Simulation summary

CCdGeS [#25] / GGA-PBEsol / bulk modulus B_0: 99 GPa
C₃Hf₂Ta [#71] / PET-OMat-S (machine-learned potential) / bulk modulus B_0: 257 GPa
Ag₃Co₂Cu [#10] / PET-OMat-S (machine-learned potential) / bulk modulus B_0: 111 GPa
O₆SnSrTi₂ [#225] / SevenNet-0 (machine-learned potential) / bulk modulus B_0: 168 GPa
CsCl-type cobalt monosilicide [#221] / PET-OMat-S (machine-learned potential) (remark: doubtful: the cell is unstable against strain in DFT) / bulk modulus B_0: 201 GPa; vs measured: CoSi (P213): bulk modulus = 207 GPa
Mo₄ScTa [#216] / PET-OMat-S (machine-learned potential) / bulk modulus B_0: 197 GPa
SiSSe [P3m1], on the lattice of GeSSe / MACE-MPA-0+D3(BJ) (machine-learned potential) / bulk modulus B_0: 30 GPa
hexagonal diamond elemental tin [#194] / GGA-PBEsol / bulk modulus B_0: 43 GPa; vs measured: Sn (I41/amd): bulk modulus = 52 GPa
NaCl-type columbium carbide, on the lattice of NbN / PET-MAD-S 1.6 (machine-learned potential) / bulk modulus B_0: 272 GPa; vs measured: NbC (Fm-3m): bulk modulus = 307 GPa (initial value from lattice parameter compression, shock-based marker pressure scale, high-pressure X-ray diffraction)
Be3ZnSe4 [P-43m] / r²SCAN / bulk modulus B_0: 76 GPa
PbSeSn₂Te₂ [#156] / PET-OMat-S (machine-learned potential) / bulk modulus B_0: 29 GPa
AlGeHSr [#156] / PET-OMAD-S (machine-learned potential) / bulk modulus B_0: 50 GPa
NbTa [#65], on the lattice of NbW / GGA-PBE / bulk modulus B_0: 237 GPa
ScV2N2Br [P-6m2] / PET-OMat-S (machine-learned potential) / bulk modulus B_0: 117 GPa
As₂GaIn₂P [#8] / DFT-LDA / bulk modulus B_0: 66 GPa
In6P5As [R3] / GFN1-xTB (tight binding) / bulk modulus B_0: 65 GPa
In₂SSe [#62] / PET-OMat-S+D3(BJ) (machine-learned potential) / bulk modulus B_0: 29 GPa
InN₃Sc₂ [#71] / GGA-PBE / bulk modulus B_0: 184 GPa
Mo₆NiRu [#200] / PET-OMat-S (machine-learned potential) / bulk modulus B_0: 252 GPa
CdGeSi2O7 [C2] / SevenNet-0 (machine-learned potential) / bulk modulus B_0: 154 GPa
Ti3NiSi8 [Cmmm] / PET-OMat-S (machine-learned potential) / bulk modulus B_0: 120 GPa
AuZn [#221], on the lattice of CuZn / GGA-PBE / bulk modulus B_0: 342 GPa
cubic vanadium(III) nitride / r²SCAN / bulk modulus B_0: 336 GPa; vs measured: VN (Fm-3m): bulk modulus = 267.7 GPa (film, from elastic constants measured by line-focus acoustic microscopy)
CdZn2Te3 [P3m1] / SevenNet-l3i5 (machine-learned potential) / bulk modulus B_0: 40 GPa
CMoNb [#129] / MACE-MPA-0 (machine-learned potential) / bulk modulus B_0: 281 GPa
Zn2SSe [P3m1] / PET-OMat-S (machine-learned potential) / bulk modulus B_0: 62 GPa
In₄SSeTe₂ [#6] / MACE-MPA-0+D3(BJ) (machine-learned potential) / bulk modulus B_0: 23 GPa
O₅SnW [#6] / PET-OMat-S (machine-learned potential) / bulk modulus B_0: 115 GPa
GeScY [#139] / GGA-PBE / bulk modulus B_0: 72 GPa
MoRu₂Ti [#123] / MACE-MPA-0 (machine-learned potential) / bulk modulus B_0: 261 GPa
Hg₄SSe₂Te [#38] / Stillinger-Weber (force field) / bulk modulus B_0: 52 GPa
fcc iridium [#225] / GGA-PBEsol / bulk modulus B_0: 392 GPa; vs measured: bulk modulus = 341 GPa (fcc, powder, 300 K, XRD in diamond-anvil cell)